Simulation summary

LDA predicts that CuCOBr (space group Pmn21) has a V/N of 18.0 Å3/atom. r2SCAN+D3(BJ)-ATM gives rhombohedral CuGeSbTe (space group R3m, #160) a V/N of 26.8 Å3/atom. HSE12s+SOC gives monoclinic Pd3PtIn4 (space group Pm, #6) a V/N of 18.1 Å3/atom. r2SCAN+D3(BJ) predicts that monoclinic GaAt3 (space group C2/m, #12) has a V/N of 39.4 Å3/atom. MS1 predicts that monoclinic AlBiO3 (space group C2/m, #12) ((001) biaxial strain, ε = +1%) has a V/N of 12.4 Å3/atom. TM predicts that Heusler NbRu2Ga (space group Fm-3m, #225) has a V/N of 14.6 Å3/atom. optB88-vdW predicts that cubic La3AlS (space group Pm-3m, #221) has a V/N of 32.8 Å3/atom. r2SCAN predicts that KAgCdSeS (space group P-1) has a V/N of 27.7 Å3/atom. r2SCAN+SOC predicts that tetragonal TiCuSi2 (space group P4/nmm, #129) has a V/N of 13.6 Å3/atom. HSE06 predicts that hexagonal BaAl2O4 (space group P6_322, #182) (-0.75% [1-100] uniaxial strain) has a V/N of 14.9 Å3/atom. In the lab, unstrained BaAl2O4 (P6322) shows a volume of 14.82 Å³/atom (diffraction). PBEsol predicts that rhombohedral ordered SrSe0.5Te0.5 (space group R-3m, #166) has a V/N of 32.8 Å3/atom. HSE12s gives monoclinic Ba3IrO6 (space group C2/m, #12) (remark: not the ground state) a V/N of 16.5 Å3/atom. PBEsol gives tetragonal Na3O4F (space group I4/mmm, #139) a V/N of 12.0 Å3/atom. rMS-RPBEl gives tetragonal PdCuZn2 (space group P4/mmm, #123) a V/N of 13.4 Å3/atom. PBEsol predicts that tetragonal Zr3Cu2 (space group I4/mmm, #139) (under 4 GPa pressure) has a V/N of 17.3 Å3/atom. LAK predicts that orthorhombic AuCu (space group Pmmn, #59) has a V/N of 15.9 Å3/atom. Experimentally, AuCu (P4/mmm) has a volume of 14.39 Å³/atom (diffraction). PET-OMat-S (machine-learned potential) predicts that orthorhombic CsRbNiO2 (space group Cmcm, #63) has a V/N of 25.5 Å3/atom. optPBE-vdW predicts that monoclinic Pt2SOTe2 (space group Cm, #8) has a V/N of 19.6 Å3/atom. r2SCAN predicts that rhombohedral Mg2HgZn2Se5 (space group R3m, #160) (+1% [11-20] uniaxial strain) has a V/N of 25.5 Å3/atom. r2SCAN gives trigonal MgLu2C2 (space group P-3m1, #164) a V/N of 15.1 Å3/atom. LDA predicts that tetragonal RbN3 (space group P4/mmm, #123) has a V/N of 17.4 Å3/atom. MACE-MPA-0 (machine-learned potential) gives Mg3Ga2O6 (space group R3m) a V/N of 11.5 Å3/atom. r2SCAN predicts that monoclinic SrMg2As2 (space group C2/m, #12) has a V/N of 25.0 Å3/atom. vdW-DF3-opt2 predicts that orthorhombic YAgGa2Al (space group F222, #22) has a V/N of 18.8 Å3/atom. r2SCAN predicts that hexagonal BaIn2P2 (space group P6_3/mmc, #194) has a V/N of 28.1 Å3/atom. Experiment gives BaIn2P2 (P21/m) a volume of 26.92 Å³/atom (90 K, diffraction). r2SCAN+D3(BJ) gives CsNa2SbO4 (space group I-42m) a V/N of 17.8 Å3/atom. r2SCAN gives orthorhombic CdGdNiGe2 (space group F222, #22) a V/N of 18.6 Å3/atom. HSE06 predicts that trigonal Ta2HfSi2C5 (space group P3m1, #156) has a V/N of 12.9 Å3/atom. MACE-MPA-0 (machine-learned potential) predicts that trigonal SnC (space group P3m1, #156) has a V/N of 16.2 Å3/atom. PET-MAD-S 1.6 (machine-learned potential) gives orthorhombic Ag2GeSeTe2 (space group Cmc2_1, #36) a V/N of 29.4 Å3/atom. r2SCANh predicts that LaInO3 (space group P63/mmc) has a V/N of 15.6 Å3/atom. When LaInO3 (Pnma) is measured, the volume is 13.97 Å³/atom (295 K, diffraction). OFR2 gives Ta2PdAu3 (space group P4mm) a V/N of 16.6 Å3/atom.